Simulation summary

band alignment in G0W0 (on r2SCAN's bands) predicts that a (102̄) slab of monoclinic (H₃O)UO₂(HSeO₃)(SeO₄) (No. 14) has a quasiparticle ionisation energy (IE) from G_0W_0 of 9.22 eV and a one-shot GW electron affinity at the most stable facet of 2.78 eV.
band alignment in G0W0 (on r2SCAN's bands) gives a (001) slab of monoclinic Cs₄Li₃MgSbTe₃ (No. 12) a quasiparticle ionisation energy (IE) from G_0W_0 of 2.95 eV and a one-shot GW electron affinity at the most stable facet of 0.01 eV.
band alignment in G0W0 (on r2SCAN's bands) gives a (010) slab of triclinic Tl₄Al₂SiTe₂S₅ (No. 2) a quasiparticle ionisation energy (IE) from G_0W_0 of 5.09 eV and a one-shot GW electron affinity at the most stable facet of 3.04 eV.
G0W0 from r2SCAN, with the vacuum from r2SCAN predicts that a (011̄) slab of triclinic LiBa₂Mg₂Al₅N₈ (No. 2) has a quasiparticle ionisation energy (IE) from G_0W_0 of 3.52 eV and an E_vac − E_CBM (G_0W_0) of -0.51 eV.
G0W0 from r2SCAN, with the vacuum from r2SCAN predicts that a (010) slab of monoclinic Ca₂Y₂HfSi₃O₁₃ (No. 11) has a quasiparticle ionisation energy (IE) from G_0W_0 of 7.86 eV and an E_vac − E_CBM (G_0W_0) of -0.08 eV.
band alignment in G0W0 (on r2SCAN's bands) gives the (10-11) surface of TlAl3(BO3)4 (R32) a quasiparticle ionisation energy (IE) from G_0W_0 of 9.71 eV and a one-shot GW electron affinity at the most stable facet of 5.41 eV.
band alignment in G0W0 (on r2SCAN's bands) gives the (100) surface of RbInW2O8 (P2/c) a quasiparticle ionisation energy (IE) from G_0W_0 of 4.35 eV and an E_vac − E_CBM (G_0W_0) of -0.85 eV.
band alignment in G0W0 (on r2SCAN's bands) gives a (001) slab of triclinic tungsten trioxide (remark: the crystal distorts in a learned potential) a quasiparticle ionisation energy (IE) from G_0W_0 of 9.28 eV and a one-shot GW electron affinity at the most stable facet of 5.94 eV. Experiment gives WO3 (P21/c) an electron affinity of 6.4 eV.
band alignment in G0W0 (on r2SCAN's bands) predicts that the (10-12) surface of InGeAsO6 (P-31c) has a quasiparticle ionisation energy (IE) from G_0W_0 of 9.84 eV and a one-shot GW electron affinity at the most stable facet of 5.21 eV.
band alignment in G0W0 (on r2SCAN's bands) gives the (001) surface of Tl8Al4Si2Te3Se11 (P1) a quasiparticle ionisation energy (IE) from G_0W_0 of 5.46 eV and a one-shot GW electron affinity at the most stable facet of 3.84 eV.
band alignment in G0W0 (on r2SCAN's bands) predicts that a (101̄4) slab of rhombohedral Ge₂TeSe (No. 166) (remark: the crystal distorts in a learned potential) has a quasiparticle ionisation energy (IE) from G_0W_0 of 4.56 eV and a one-shot GW electron affinity at the most stable facet of 4.08 eV.
band alignment in G0W0 (on r2SCAN's bands) predicts that a (010) slab of monoclinic PbSn(PO₄)₂ (No. 14) has a quasiparticle ionisation energy (IE) from G_0W_0 of 9.92 eV and a one-shot GW electron affinity at the most stable facet of 2.98 eV.
band alignment in G0W0 (on r2SCAN's bands) predicts that a (010) slab of monoclinic MgCdGe₂N₄ (No. 7) (against: water) has a quasiparticle ionisation energy (IE) from G_0W_0 of 6.79 eV, an E_vac − E_CBM (G_0W_0) of 3.55 eV, a G₀W₀ band-edge margin for HER at pH 7 of 0.47 eV, a G0W0 driving force for oxygen evolution at pH 7 of 1.54 eV and a lower of the G0W0 driving forces for HER and OER on the most stable facet at pH 7 of 0.47 eV.
band alignment in G0W0 (on r2SCAN's bands) gives a (100) slab of cubic RaPo (No. 225) a quasiparticle ionisation energy (IE) from G_0W_0 of 5.35 eV and a one-shot GW electron affinity at the most stable facet of 2.50 eV.
band alignment in G0W0 (on r2SCAN's bands) gives a (001) slab of monoclinic Ag₂MgSiSe₃S (No. 8) a quasiparticle ionisation energy (IE) from G_0W_0 of 6.00 eV and a one-shot GW electron affinity at the most stable facet of 3.76 eV.
band alignment in G0W0 (on r2SCAN's bands) predicts that a (110) slab of monoclinic InGa₂AlO₆ (No. 15) (remark: about 0.6 eV more on a face of like energy) has a quasiparticle ionisation energy (IE) from G_0W_0 of 8.60 eV.
band alignment in G0W0 (on r2SCAN's bands) predicts that the (0001) surface of Sc2Al2Si11C11O6 (P3m1) has a quasiparticle ionisation energy (IE) from G_0W_0 of 8.55 eV and a one-shot GW electron affinity at the most stable facet of 5.61 eV.
band alignment in G0W0 (on r2SCAN's bands) gives a (110) slab of orthorhombic ScSbO₄ (No. 30) (remark: a learned potential puts a cut that couldn't be used 0.38 J/m² lower) a quasiparticle ionisation energy (IE) from G_0W_0 of 8.30 eV and an E_vac − E_CBM (G_0W_0) of 3.46 eV.
band alignment in G0W0 (on r2SCAN's bands) predicts that a (010) slab of monoclinic PZT 75/25 (No. 6) (remark: from the mean of two faces 1.9 eV apart) has a quasiparticle ionisation energy (IE) from G_0W_0 of 7.02 eV and a one-shot GW electron affinity at the most stable facet of 2.82 eV.
band alignment in G0W0 (on r2SCAN's bands) predicts that a (101̄2) slab of trigonal LaAlTeO₆ (No. 163) has a quasiparticle ionisation energy (IE) from G_0W_0 of 9.23 eV and a one-shot GW electron affinity at the most stable facet of 2.66 eV.
band alignment in G0W0 (on r2SCAN's bands) gives the (010) surface of CsLi2AlAs2 (Ibam) a quasiparticle ionisation energy (IE) from G_0W_0 of 2.03 eV and a one-shot GW electron affinity at the most stable facet of -0.52 eV.
band alignment in G0W0 (on r2SCAN's bands) predicts that a (0001) slab of hexagonal gallium selenide (No. 187) has a quasiparticle ionisation energy (IE) from G_0W_0 of 6.06 eV and a one-shot GW electron affinity at the most stable facet of 4.16 eV. Experimentally, GaSe (P-6m2) has an ionisation energy of 5.4 eV (ultraviolet photoemission in ultrahigh vacuum). Experimentally, GaSe (phase not stated) has an electron affinity of 3.35 eV.
band alignment in G0W0 (on r2SCAN's bands) predicts that the (010) surface of NaTlTa2O7 (Imma) (remark: a learned potential puts a cut that couldn't be used 0.23 J/m² lower) has a quasiparticle ionisation energy (IE) from G_0W_0 of 8.08 eV and a one-shot GW electron affinity at the most stable facet of 5.30 eV.
band alignment in G0W0 (on r2SCAN's bands) predicts that the (11-20) surface of CsRbSe2 (P-62m) (remark: about 0.9 eV more on a face of like energy) has a quasiparticle ionisation energy (IE) from G_0W_0 of 4.33 eV and a one-shot GW electron affinity at the most stable facet of 1.03 eV.